First-principles data

| compound | space group | system | method | remark | volume [Å³/atom] | experiment |
|---|---|---|---|---|---|---|
| YHfP2 | #12 | - | DFT (r2SCAN) | - | 20.0 | - |
| Ag2RhCu | #99 | - | PET-OMat-S (machine-learned potential) | - | 15.3 | - |
| LiMgLaPd2 | #119 | uniaxial strain ε = +0.8% along [100] | vdW-DF-cx | - | 20.2 | - |
| ScCoAgZn | #44 | - | hybrid DFT (HSE06) | - | 16.4 | - |
| Cs2ThCl4IBr | #8 | - | DFT (PBEsol) | - | 36.6 | - |
| Fr2AgAsCl6 | #225 | (001) plane strained biaxially by -1.2% | PET-MAD-S 1.6+D3(BJ) (machine-learned potential) | - | 27.4 | - |
| TaIr2B4 | #71 | - | DFT (r2SCAN) | - | 9.7 | - |
| Li2PbF6 | P-31m | - | revTPSS | - | 11.5 | - |
| SiGe | R-3m | - | optPBE-vdW | - | 22.2 | - |
| rock-salt MgSe | - | uniaxial strain ε = -2.25% along [111] | DFT (PBEsol) | - | 20.0 | - |
| Co2SbAsS2 | #4 | - | r²SCAN+rVV10 | - | 15.3 | - |
| InAu2Sb | R-3m | - | r²SCAN+rVV10 | - | 22.5 | - |
| SrPdAl3 | #107 | - | DFT (PBEsol) | - | 20.5 | - |
| Ti4S2Se5Te | #156 | - | rVV10 | - | 22.4 | - |
| RbCsY2Se4 | #187 | - | PET-OMAD-S (machine-learned potential) | - | 30.3 | - |
| Cu2ZnPbS4 | #82 | - | DFT (r2SCAN) | - | 20.6 | - |
| HfRu2In | #123 | - | DFT-LDA | - | 15.8 | - |
| In3GaAs3Sb | #6 | uniaxial strain ε = +1.5% along [001] | SOGGA11 | - | 29.1 | - |
| Zr2Ni2Sn | #65 | - | SevenNet-l3i5 (machine-learned potential) | - | 17.7 | Zr2Ni2Sn (P4/mbm): volume = 17.05 Å³/atom (diffraction) |
| VCrNi8 | #83 | (001) plane strained biaxially by +1.2% | DFT (r2SCAN) | - | 10.7 | - |
| ordered ZnS0.25Se0.75 | #115 | - | DFT (PBEsol) | - | 21.5 | - |
| K2Pt | #225 | - | DFT (PBEsol) | doubtful: two programs disagree under PBEsol | 34.3 | - |
| TiNbCo4Al2 | #25 | - | GAM | - | 12.9 | - |
| SrLa2SnO6 | #146 | - | MACE-MPA-0 (machine-learned potential) | - | 16.3 | - |
| CsRbLi2Zn2O4 | #21 | uniaxial strain ε = -1% along [001] | DFT (r2SCAN) | - | 14.5 | - |
| LaCuNiP2 | #119 | - | DFT-LDA | - | 15.5 | - |
| AgCd2InS4 | #121 | pressure: 1.5 GPa | PBE0 | - | 24.5 | - |
| SrCa2Ga | #123 | - | r²SCAN+rVV10 | - | 35.5 | - |
| Au3Ag | #25 | pressure: 4.5 GPa | EAM (force field) | - | 16.4 | - |
| Be2Cd2STe3 | Pmm2 | - | DFT (PBEsol) | - | 25.4 | - |
| Cl | #14 | pressure: 4.5 GPa | rVV10 | - | 21.6 | Cl (Cmce) at ambient pressure: volume = 28.35 Å³/atom (100 K, diffraction) |
| Ti2AlC | #166 | - | MS2 | - | 13.9 | - |